[PBE] UWB4 (Cmmm): volume = 10.5 Å³ per atom
[r2SCAN+rVV10] HoScO2Cl2 (P21/c): volume = 19.1 Å³ per atom
[r²SCAN] Gd2PtAs2 (gadolinium platinum arsenide) (P63/mmc): volume = 22.8 Å³ per atom
[r²SCAN] Mn5TiN4 (manganese titanium nitride) (P4/mmm): volume = 10.6 Å³ per atom
[r2SCAN+rVV10] Sr2RuO3Br (Pmc21): volume = 16.6 Å³ per atom
[r²SCAN] Y2CoGe4 (yttrium cobalt germanide) (Amm2): volume = 19.2 Å³ per atom
[r2SCAN+U] VF4 (Ima2): volume = 17.9 Å³ per atom [measured: VF4 (P21/c): volume 12.83 Å³/atom (diffraction)]
[r²SCAN] CoIr2Pd2 intermetallic (R-3m): volume = 13.9 Å³ per atom
[PBE] Cu2Fe3S10 (copper iron sulfide) (P2/m): volume = 15.9 Å³ per atom
[r2SCAN+U] MnPaF7 (manganese protactinium fluoride) (Imma): volume = 19.8 Å³ per atom
[r²SCAN] U9N8 (uranium nitride) (C2/m): volume = 15.3 Å³ per atom
[r²SCAN] MnScRuO6 (manganese scandium ruthenium oxide) (P312): volume = 10.7 Å³ per atom
[r²SCAN] LiBaFeTe3 (lithium barium iron telluride) (Cmcm): volume = 30.9 Å³ per atom
[r²SCAN] LiFe(CO3)2 (R-3): volume = 9.2 Å³ per atom
[r²SCAN] UNSe (P4/nmm): volume = 17.4 Å³ per atom
[r²SCAN] MgTiH4 (magnesium titanium hydride) (P4/mmm): volume = 8.0 Å³ per atom
[r2SCAN+D4] P4O6 (tetraphosphorus hexaoxide) (Cmcm): volume = 16.5 Å³ per atom [measured: P4O6 (P21/m): volume 16.60 Å³/atom (diffraction)]
[r2SCAN+rVV10] Tl3AlF6 (R-3): volume = 16.7 Å³ per atom
[r2SCAN+rVV10] AgAuBr3Cl (Cc), no spin: volume = 26.7 Å³ per atom
[rev-vdW-DF2] Cs2TaCl6 (cesium tantalum chloride) (Fm-3m): volume = 29.6 Å³ per atom [measured: volume 30.10 Å³/atom (200 K, diffraction)]
[r²SCAN] CaSiF6 (calcium silicofluoride) (R-3): volume = 13.5 Å³ per atom
[r2SCAN+U] Cu4CrBr7 (copper chromium bromide) (F-43m): volume = 27.4 Å³ per atom
[r2SCAN+rVV10] Bi2SnSe4 (bismuth tin selenide) (R-3m): volume = 28.4 Å³ per atom
[PBE] Tm2OsIr3B4 (thulium osmium iridium boride) (C2): volume = 14.6 Å³ per atom